We ran PBEsol+D3(BJ) on CdO (Fm-3m) (+2.4% biaxial strain in the (001) plane) and found that its V/N is 13.0 Å³ per atom. Measurements on unstrained CdO (Fm-3m) find a volume of 12.95 Å³/atom (diffraction).
When gallium aluminum phosphide (Ga5AlP6) (P3m1) is calculated with r²SCAN, the calculated smallest direct gap is 1.826 eV.